Mg4TiSiO8 in P3m1
functional: DFT-PBEsol
lattice constant a: 5.976 Å
lattice constant c: 4.926 Å

monoclinic Pd₃Sb₄ in C2/m
functional: SevenNet-0 (machine-learned potential)
shear modulus (Hill average): 11.47 GPa
Young's modulus (Hill average): 32.92 GPa
highest zone-centre vibration of the computed cell: 147.2 cm⁻¹
Poisson's ratio (Hill average): 0.435
longitudinal speed of sound in a polycrystal: 3.382 km/s
transverse speed of sound in a polycrystal: 1.150 km/s

orthorhombic FeNi₃ in Pmmn
functional: DFT-PBEsol
density of states within about 0.2 eV of the Fermi level: 0.870 states/eV per atom
spin polarisation near the Fermi level: -61.48 %
largest spin moment on one atom: 2.711 μB
experiment: FeNi3 (Pm-3m): ordered moment 2.75 μB (for Fe, neutron diffraction)

monoclinic Cs₄I₁₂PbSn₃ in Pm
functional: DFT-PBE
volume: 47.6 Å³ per atom

monoclinic NbO₁₀Ta₂V in Pm, neutral Nb-on-Ta antisite defect (Nb_Ta) (site 1 of 2), 28-site supercell
functional: HSE06+D3(BJ)
calculated widest gap near the Fermi level: 2.837 eV
calculated gap between filled and empty levels: 2.837 eV

triclinic AuBrI₂Rb in P1̄
functional: DFT-PBE
remark: doubtful: it includes the strain energy of another functional's geometry
energy of mixing from RbAuI3 and RbAuBr3 in the C2/m structure: 3.187 meV/atom

WMoSSe3 in Cm
functional: r²SCAN+D3(BJ)
volume: 19.9 Å³ per atom

orthorhombic AlGaInP₃ in Imm2
functional: DFT-PBEsol
calculated smallest direct gap: 1.260 eV

tetragonal InN₄Sc₂Y in I4̄m2, (100) surface plane, film thickness 9.3 Å
functional: DFT-PBEsol
surface energy: 1.04 J/m²

orthorhombic Co₂NiSi₅Ti in Imm2
functional: DFT-PBEsol
density of states within about 0.4 eV of the Fermi level: 0.390 states/eV per atom

rhombohedral AgBiS₂ (silver bismuth disulfide) in R3̄m, neutral Ag self-interstitial (Agᵢ), pure-element reservoirs, 28-atom supercell
functional: DFT-PBE
remark: doubtful: it includes the strain energy of another functional's geometry
formation energy: 2.51 eV

triclinic Bi₄S₃Te₃ in P1, neutral missing S atom (V_S) (site 2 of 3), pure-element reservoirs, 30-atom supercell
functional: PET-OMat-S+D3(BJ) (machine-learned potential)
formation energy: 2.37 eV